LDA gives rock-salt scandium(III) nitride (Fm$\bar{3}$m, No. 225) a volume per atom of 11 Å3/atom. Experimentally, it has a volume of 10.94 Å³/atom (diffraction).

r²SCAN+D3(BJ) gives TaPI (P-6m2) (P-6m2 order with 5% unlike pairs) a volume per atom of 23 Å3/atom.